Calculated properties

crystal	symmetry	system	method	volume [Å³/atom]	observed
Mg3Ag2P2S	P4/mmm, #123	at 4 GPa	r2SCAN	17	-
Mn2Fe5Al	I4/mmm, #139	-	PBEsol	11	-
InP	P63/mmc	-	SCAN+rVV10	21	InP (F-43m): volume 25.27 Å³/atom (diffraction)
AlGaN2	P3m1	+1.2% uniaxial strain along [11-20]	r2SCAN	11	-